DFT results

PdSe (P63/mmc); r²SCAN; E_form: -0.30 eV/atom
FeUO4 (Pbcn); r²SCAN; E_form: -2.74 eV/atom [expt.: formation enthalpy = -1600 kJ/mol (powder, oxide melt solution calorimetry)]
TiRuAs (Ima2); r²SCAN; E_form: -0.80 eV/atom
Ni2Co(PO4)2 (P21); r²SCAN+U; E_form: -2.01 eV/atom
MgGa2SnN4 (Pmn21); r²SCAN; E_form: -0.56 eV/atom
Ag2HgSiSeS3 (Cm); HSE06; E_form: -0.41 eV/atom
Ti6Ge5 (Ibam); r²SCAN; E_form: -0.71 eV/atom [expt.: formation enthalpy = -772 kJ/mol, or -0.727 eV per atom (give or take 0.052, by the third law with an estimated entropy, at 298 K, by Knudsen effusion mass spectrometry)]
Nb4VS8 (P63/mmc); r²SCAN+rVV10; E_form: -1.39 eV/atom